PbSb<sub>2</sub>Te<sub>4</sub>, sheet, untwisted bilayer, Te over a subsurface Te site of the other layer by HSEsol => calculated band-gap energy 0.61 eV
orthorhombic FeB in No. 62 by WC => calculated band-gap energy 0.00 eV [measured: band gap 0 eV (a metal, no gap)]
trigonal ZrSnS<sub>4</sub> in No. 156 by GW (G0W0 from PBE) => calculated band-gap energy 1.74 eV
hexagonal KSnP in No. 186 by HSE06 => calculated band-gap energy 1.46 eV
GeSe<sub>2</sub>, sheet, bilayer, one layer rotated by 180°, Se directly above Se by LDA => calculated band-gap energy 0.00 eV
LuTlPI, sheet by HSE06 => calculated band-gap energy 2.96 eV
GaS, sheet, bilayer, 180° twist, S on top of Ga by HSE06@PBE => calculated band-gap energy 2.84 eV
trigonal AlB<sub>2</sub>N<sub>3</sub> in No. 156 by vdW-DF-C09 => calculated band-gap energy 3.06 eV
CsCl-type CsBr by GW (G0W0 from LDA) => calculated band-gap energy 6.70 eV [measured: band gap 7.3 eV]
wurtzite CdS in P63mc by rSCAN => calculated band-gap energy 1.43 eV [measured: band gap 2.42 eV (bulk)]
BiSbSTe2, sheet, two layers, turned 180°, Te over Sb by HSE06@PBE => calculated band-gap energy 0.85 eV
orthorhombic InGaP<sub>2</sub> in No. 26, (1+1) SL by LDA => calculated band-gap energy 0.98 eV [measured: InGaP2 (alloy, F-43m): band gap 1.9 eV (295 K)]
rhombohedral Li<sub>2</sub>TaNbO<sub>6</sub> in No. 146, (1+1) SL by GLLB-SC => calculated band-gap energy 6.05 eV
MgCl<sub>2</sub>, sheet, untwisted bilayer, Cl over a subsurface Cl site of the other layer by HSEsol => calculated band-gap energy 7.18 eV
trigonal CdMnO<sub>2</sub> in No. 156 by rSCAN (remark: not the ground state) => calculated band-gap energy 0.00 eV
tetragonal Hf<sub>2</sub>Co<sub>4</sub>SiGe in No. 123, (1+1) SL by GGA-PBEsol => calculated band-gap energy 0.00 eV
BiInSeTe<sub>2</sub>, sheet by LDA => calculated band-gap energy 0.55 eV
ScInN2 in R-3m by GGA-PBEsol => calculated band-gap energy 1.81 eV
trigonal Mg<sub>3</sub>AsP in No. 156, (1+1) SL by WC => calculated band-gap energy 1.04 eV
cubic Mg<sub>3</sub>As<sub>2</sub> in No. 224 by HSE06 => calculated band-gap energy 1.45 eV [measured: Mg3As2 (cubic, Ia-3): band gap 2.6 eV]
Cd2MgN2 in I4/mmm by TPSS => calculated band-gap energy 0.00 eV
orthorhombic NbWGe<sub>2</sub>Si<sub>2</sub> in No. 65 by SCAN => calculated band-gap energy 0.00 eV
In<sub>2</sub>SeS, sheet, double layer, 180° relative rotation, Se facing a hollow of the other layer by PBE+D3(BJ) => calculated band-gap energy 1.13 eV
orthorhombic KLaSb in No. 44 by LAK => calculated band-gap energy 0.00 eV